Computed values

LDA run on CoSn (Pm-3m) finished: bulk modulus = 163 GPa
PET-OMAD-S (machine-learned potential) run on NaAsF6 (Fm-3m), on the lattice of NaSbF6 finished: bulk modulus = 10 GPa
PET-OMat-S (machine-learned potential) run on ordered Nb3Al0.5In0.5 (Pm-3) finished: bulk modulus = 142 GPa
MACE-MPA-0 (machine-learned potential) run on B2AlAsSb2 (P3m1) finished: bulk modulus = 92 GPa
SevenNet-l3i5 (machine-learned potential) run on Sr2TiPbO6 (P4/mmm) finished: bulk modulus = 134 GPa
PBEsol run on TiAl3 (Pm-3m), with the lattice vectors of HfAl3 finished: bulk modulus = 79 GPa; vs lab value: unstrained TiAl3 (I4/mmm): bulk modulus 97 GPa (ultrasonic pulse echo)
PBE run on L12 PtFe3 (Pm-3m) finished: bulk modulus = 174 GPa
PBE+D3(BJ) run on InSbSe2Te (R3m) finished: bulk modulus = 38 GPa
PBE run on PtCu3 (Pm-3m) finished: bulk modulus = 168 GPa
PET-OMat-S (machine-learned potential) run on Ni3Ag3Sn2 (Pm) finished: bulk modulus = 99 GPa
MACE-MPA-0 (machine-learned potential) run on ordered Sn0.5Si0.5Se2 (I-4) finished: bulk modulus = 15 GPa
PET-OMAD-S (machine-learned potential) run on NbC (P6_3/mmc) finished: bulk modulus = 277 GPa; vs lab value: NbC (Fm-3m): bulk modulus 320 GPa (298 K, isothermal)
PET-OMat-S (machine-learned potential) run on Ba2FeTaO6 (P4/mmm) finished: bulk modulus = 142 GPa
PET-OMat-S (machine-learned potential) run on TiPdSi (F-43m) finished: bulk modulus = 152 GPa
PET-MAD-S 1.6+D3(BJ) (machine-learned potential) run on Hg6SeSTe4 (C222) finished: bulk modulus = 44 GPa
PBE run on PbNaO2 (P4/mmm) finished: bulk modulus = 91 GPa